First-principles data

| crystal | symmetry | theory | mean atomic volume [Å^3/atom] | experiment |
|---|---|---|---|---|
| BiNiNd | F4̄3m | r2SCAN+rVV10 | 24 | - |
| BiZr | Cmcm | vdW-DF3-opt2 | 25 | volume = 24.80 Å³/atom (293 K, diffraction) |